Simulation summary

HfTaTiO₆ (Imm2, no. 44) by DFT (r2SCAN) → cell volume per atom 10.2 Å³/atom
Co₂PdNi₂ (R-3m, no. 166) by DFT-PBEsol → density of states within about 0.2 eV of the Fermi energy 1.218 states/eV per atom, degree of spin polarisation around EF -73.02 %, maximum site-projected spin moment 1.861 μ_B
GeSi₂O₆ (C222, no. 21), under an applied pressure of 6 GPa by DFT-PBEsol → calculated band-gap energy 4.62 eV
BaPbZr2O6 (Pmm2) by DFT-PBEsol → cell volume per atom 14.6 Å³/atom
rock-salt LaS (Fm-3m) by WC → elastic modulus C44 24.29 GPa, νH 0.290, longitudinal sound speed in the polycrystalline material 5.133 km/s, vt (polycrystal) 2.791 km/s, Debye characteristic temperature from elastic data 317.7 K [experiment: Debye temperature 276 K (calorimetric, low-temperature specific heat)]
TaMoN₂ (Imm2, no. 44), uniaxial strain ∥ [010]: -2.4% by DFT-PBEsol → cell volume per atom 10.1 Å³/atom
CdMnTe₂ (Pmmm, no. 47), shear strain of +2.4% between the [010] and [100] directions by DFT-PBEsol → average nearest-neighbor distance 2.879 Å, minimum first-shell distance around Te 2.879 Å, distance from Te to its farthest first-shell neighbor 2.949 Å
Sc2InAl3N6 (C2/m) by PET-OMat-S (machine-learned potential) → polycrystalline shear modulus in the Voigt-Reuss-Hill approximation 103.7 GPa, VRH Young's modulus 248.2 GPa, νH 0.197, longitudinal sound speed in the polycrystalline material 7.660 km/s, vt (polycrystal) 4.707 km/s, Debye characteristic temperature from elastic data 696.8 K